Computed values

Formula; Symmetry; Case; expt.; Method; Result
CsRbGeBr4; I4mm; +2% biaxial strain in the (110) plane; -; GW (G₀W₀@r²SCAN); theoretical smallest direct gap 2.294 eV
cubic perovskite CsMgCl3; -; at 1 GPa; CsMgCl3 (P63/mmc) at ambient pressure: band gap = 8.5 eV; rSCAN; theoretical smallest direct gap 5.308 eV
YInO3; Pna21; on the lattice of BiInO3; -; HSE06; theoretical smallest direct gap 3.611 eV
tetragonal ordered Cs0.5Rb0.5LiSe; P4mm; -; -; M06-SX; theoretical smallest direct gap 3.440 eV
monoclinic K2H2S; C2/c; -; -; B1WC; theoretical smallest direct gap 4.988 eV
tetragonal BeZn3Se4; I-42m; -; -; HSE06; theoretical smallest direct gap 2.996 eV
B3NP2; Imm2; +3% uniaxial strain along [010], other dimensions held; -; PBEsol0; theoretical smallest direct gap 2.444 eV
tetragonal LiZn2AlS4; I-42m; -; -; HSE06; theoretical smallest direct gap 4.122 eV
trigonal In3GaAl2N6; P3m1; +2.4% equibiaxial strain in (0001), other strain components zero; -; HSE06; "theoretical smallest direct gap 1.569 eV; energy relative to the unstrained cell 17.37 meV/atom; mean in-plane stress, positive in tension 8.463 GPa"
orthorhombic TiSSe; Pmn2_1; -; -; mTASK; theoretical smallest direct gap 0.322 eV
rhombohedral NaSe; R3m; -; -; evGW0@r²SCAN; theoretical smallest direct gap 2.401 eV
rhombohedral ordered In0.2Al0.8P0.2As0.8; R3m; ε_[0001] = +0.75%, uniaxial; -; r²SCAN; theoretical smallest direct gap 1.564 eV